DFT results

| Crystal | Symmetry | System | observed | Method | Remark | Result |
|---|---|---|---|---|---|---|
| Ta2Al | P63/mmc | - | - | r2SCAN meta-GGA | without LO-TO splitting | top zone-centre optical mode 363 cm^-1 |
| Ba₂In₃Mg | Cm | at 1 GPa | - | optB88-vdW | - | average DOS within approximately ±0.2 eV of the Fermi level 0.570 states/eV per atom |
| MoRu₂Zn | Fm3̄m | at 10 GPa | - | HISS | - | atomic volume 13.3 Å3/atom |
| RbAu (rubidium auride) | Fm3̄m | - | - | LC-ωPBE | without LO-TO splitting | top zone-centre optical mode 62 cm^-1 |
| CuAu-ordered copper aluminum diselenide | - | uniaxially strained by -0.8% along [110] | unstrained CuAlSe2 (chalcopyrite, I-42d): band gap 2.71 eV | GW (G₀W₀@HSE06) | - | computed E_gap 2.36 eV |
| Ge7Si | Cm | +2.25% shear strain between [100] and [010] | - | DFT (PBEsol) | - | strain-induced change in total energy 1.500 meV atom⁻¹; stress in shear 0.952 GPa |
| V₂S₅ (vanadium pentasulfide) | C2/c | - | - | DFT (PBEsol) | - | atomic volume 17.3 Å3/atom |
| AsKNaRb | P6₃mc | - | - | BLYP | - | G_Hill 6.33 GPa; Young's modulus E in the Hill approximation 15.80 GPa; single-crystal elastic constant C11 25.80 GPa; single-crystal elastic constant C12 10.76 GPa; single-crystal elastic constant C13 7.41 GPa; single-crystal elastic constant C33 8.55 GPa |
| BeGe₂N₄Zn | I4̄ | - | - | BEEF-vdW | - | me* 0.24 mₑ |
| CoCu₅ | P4/mmm | - | - | optB88-vdW | - | computed E_gap 0.00 eV |
| AgNi | Pm3̄m | - | - | WC | - | total magnetic moment per atom 0.09 μB per atom |
| Cd₂Co₂Ge | P3̄m1 | - | - | rMS-RPBEl | - | atomic volume 15.9 Å3/atom |
| GeHfO₃ | P2₁/m | - | - | r2SCAN meta-GGA | doubtful | hole conductivity effective mass (directional harmonic mean) 1.589 mₑ |
| Al₄As₂NP | P4̄m2 | - | - | GFN1-xTB (tight binding) | - | bulk modulus K 67 GPa |
| NiO | R-3m | -0.75% uniaxial strain along [11-20] | unstrained NiO (R-3m): band gap 4.0 eV (powder, O K-edge x-ray emission and absorption) | DD-PBE0 | - | computed E_gap 1.64 eV |
| Cd2HgZnSe3S | Pmm2 | - | - | HSE06 hybrid DFT | - | computed E_gap 1.13 eV |